## Mg2Y6GaSi3 in I4mm
DFT (r2SCAN) results
volume: 23.7 Å³ per atom

## CoRu3Pd4Si4 in I-42m
HSE12s results
calculated band gap: 0.00 eV

## β1-Cu3Al in Fm-3m, no. 225, under uniaxial strain of -0.75% in the [111] direction
EAM (force field) results
energy relative to the unstrained cell: 0.564 meV/atom
uniaxial stress, positive in tension: -2.246 GPa

## Ta6Cu3Ag in Amm2, no. 38
DFT-PBEsol results
elastic Debye temperature: 293.6 K

## Al2Se3 in R-3m
optPBE-vdW results
volume: 22.6 Å³ per atom
experimental value: Al2Se3 (Cc): volume 24.63 Å³/atom (diffraction)

## BaSr2Ga in P4mm, no. 99
DFT-PBEsol results
resistivity at 300 K: 54.4 μΩ cm

## ordered Hf0.25Zr0.75B in Cm, no. 8
optB86b-vdW results
remark: doubtful: it includes the strain energy of another functional's geometry
energy of mixing from HfB and ZrB in the Cmcm structure: 2.500 meV/atom

## CdO in Fm-3m, -2.4% uniaxial strain along [001], other dimensions held
hybrid DFT (HSE06) results
lowest optical phonon at the zone centre (negative if imaginary): 245.1 cm⁻¹

## RbYS2 in P-3m1, no. 164
hybrid DFT (HSE06) results
density: 3.584 g/cm³
mean distance to the nearest neighbour: 2.916 Å
lattice constant a: 4.033 Å
lattice constant c: 7.844 Å
mean distance from the Rb site to its 6 nearest neighbours: 3.366 Å

## ordered Sc0.2Al0.8N in I-4m2, no. 119
DFT (r2SCAN) results
volume: 11.2 Å³ per atom

## Nb4W in I4/m, no. 87, ε_biax = +1.5% in the (001) plane
HSE12 results
volume: 17.4 Å³ per atom

## LaCuAlSi2 in I-4m2
r2SCAN+SOC results
energy of formation: -0.51 eV per atom

## ordered Ge0.75Si0.25O2 in P2/m, no. 10
HSE12s results
calculated band gap: 4.88 eV

## PtIrNi2Al4 in Pmm2
MACE-MPA-0 (machine-learned potential) results
volume: 13.2 Å³ per atom

## rock-salt yttrium monoantimonide
DFT-PBEsol results
density of states within about 0.4 eV of the Fermi level: 0.152 states/eV per atom
shear modulus (Hill average): 37.22 GPa
Young's modulus (Hill average): 94.01 GPa
elastic constant C11: 163.0 GPa
elastic constant C12: 17.61 GPa
elastic constant C44: 22.94 GPa

## Ni4SeO3 in I-42m, no. 121
HISS results
remark: doubtful
calculated band gap: 3.12 eV